Simulation summary

crystal	symmetry	case	functional	remark	result	measured
Na2HCl	R-3m	-2.4% biaxial strain in the (0001) plane	DFT-r2SCAN	-	strain energy per atom 4.878 meV per atom; mean biaxial stress (tension positive) -1.426 GPa	-
theta-Al2O3	-	+4.5% uniaxial strain along [010], other dimensions held	PBE0@PBE	-	computed E_g (direct) 6.713 eV	unstrained Al2O3 (α, R-3c): band gap 8.8 eV (direct)
intermetallic Co3NiIn2	Amm2	-	DFT-PBE	doubtful: it includes the strain energy of another functional's geometry	E_form 0.18 eV per atom	-
intermetallic Li3Al5	P2/m	-	DFT-r2SCAN	-	mass density 2.020 g/cm^3; mean NN distance 2.772 Å; lattice parameter along the a axis 4.987 Å; b 2.793 Å; lattice parameter c 9.192 Å; β (conventional cell) 91.03 degrees	-
SnGeO2	Cmc21	-	DFT-r2SCAN	-	computed band gap E_g 1.81 eV	-
ZrSiC2	R3m	-	DFT-r2SCAN	-	computed E_g (direct) 1.300 eV	-
CuO	Fm-3m	at 4 GPa	DFT-PBEsol	-	computed band gap E_g 0.00 eV	-
Sn3S5Se	P3m1	-	PBE+D3(BJ)	-	lattice parameter along the a axis 3.692 Å; lattice parameter c 17.47 Å; mass density 4.793 g/cm^3; mean NN distance 2.599 Å; smallest first-neighbour distance of selenium 2.683 Å; longest center-to-vertex distance in the Se coordination polyhedron 2.683 Å	-
scandium yttrium indium oxide (ScY2InO6)	R3	-	r2SCAN0	-	computed band gap E_g 6.39 eV	-
GeTe	-	sheet	PBE+SOC	-	CBM depth below vacuum 3.37 eV	-
L10 PtPd	P4/mmm	-1% biaxial strain in the (001) plane	rVV10	-	cell volume per atom 15.9 Å³/atom	-
cubic Laves phase Al2Sc	-	-	DFT-PBE	-	mass density 3.009 g/cm^3; mean NN distance 2.837 Å; lattice parameter along the a axis 7.587 Å; avg. NN distance at the Al site (6 neighbors) 2.682 Å	density 3.017 g/cm³ (X-ray density), a = 7.58 Å (Cu2Mg type)
barium aluminum zirconium oxide (BaAl2ZrO6)	P4/mmm	-	SevenNet-0 (machine-learned potential)	-	cell volume per atom 10.9 Å³/atom	-
GaIn3PAs3	Pmm2	+1.5% uniaxial strain along [100]	DFT (LDA)	-	computed band gap E_g 0.00 eV	-
L10 IrMn	P4/mmm	+2.4% biaxial strain in the (110) plane, other dimensions held	DFT-PBE	-	computed band gap E_g 0.00 eV	-
Bi4SSe3Te2	-	sheet	PBE0@PBE	-	CBM depth below vacuum 4.48 eV	-
GeSi2N4	Pm	-3% biaxial strain in the (100) plane, other dimensions held	GFN1-xTB (tight binding)	-	computed E_g (direct) 4.579 eV	-
LiHS	Ama2	-	DFT-PBEsol	-	cell volume per atom 15.2 Å³/atom	volume 15.90 Å³/atom (diffraction)
SbBP2	P-3m1	on the lattice of AlBP2	PBE+D3(BJ)	-	near-Fermi-level density of states (DOS, window half-width ≈ 0.2 eV) 0.310 states/eV per atom	-
MnP-type PtSi	-	+2% biaxial strain in the (001) plane, other dimensions held	PET-OMAD-S (machine-learned potential)	-	strain energy per atom 14.34 meV per atom; mean biaxial stress (tension positive) 7.326 GPa	-
copper aluminum titanium oxide (CuAlTi2O6)	R3	-	AM05	-	computed E_g (direct) 1.058 eV	-
Mn2S3O8	C2/c	-	PBE+U	-	net magnetic moment μ 0.00 μB per atom	-
ZnMgSiGeO6	R3	-1.5% biaxial strain in the (0001) plane	rigid-ion Morse (force field)	-	strain energy per atom 7.035 meV per atom; mean biaxial stress (tension positive) -8.052 GPa	-
CaCdCl4	-	sheet	HSE06@PBE	-	CBM depth below vacuum 3.64 eV	-
SnPb4Se4Te	R3m	-	rev-vdW-DF2	doubtful: the gap is so narrow that the bands may be inverted	effective mass of electrons 0.11 m0	-
barium strontium hafnium oxide (BaSrHf2O6)	P4/mmm	-1.5% biaxial strain in the (001) plane	DFT-PBEsol	-	strain perpendicular to the (001) plane 0.712 %	-
MoSiC2	P63mc	-	r2SCAN+D3(BJ)	-	lowest optical-branch frequency at the BZ center (negative for an imaginary mode) 84.54 1/cm	-
Sc4C2Ge	R3m	-	DFT (LDA)	-	near-Fermi-level density of states (DOS, window half-width ≈ 0.2 eV) 0.790 states/eV per atom	-
cesium indium bismuth chloride (Cs2InBiCl6)	P4/mmm	+4.5% shear strain between [110] and [001]	PW91	doubtful	near-Fermi-level density of states (DOS, window half-width ≈ 0.2 eV) 0.166 states/eV per atom	-
Hf2Zr2AuCu	C2/m	-1.5% biaxial strain in the (010) plane	DFT-PBEsol	-	near-Fermi-level density of states (DOS, window half-width ≈ 0.2 eV) 0.561 states/eV per atom; strain energy per atom 5.499 meV per atom; mean biaxial stress (tension positive) -2.994 GPa	-
MgTiO3	R3m	-	DFT-PBE	doubtful: the cell is unstable against strain in DFT	elastic modulus C11 183.6 GPa; elastic modulus C12 115.0 GPa; elastic modulus C13 38.09 GPa; elastic modulus C33 173.7 GPa; elastic modulus C44 -262.3 GPa	-
Bi2SeTe2	-	sheet	DFT-PBEsol	-	hole effective mass m_h* harmonically averaged over directions 0.562 m0	-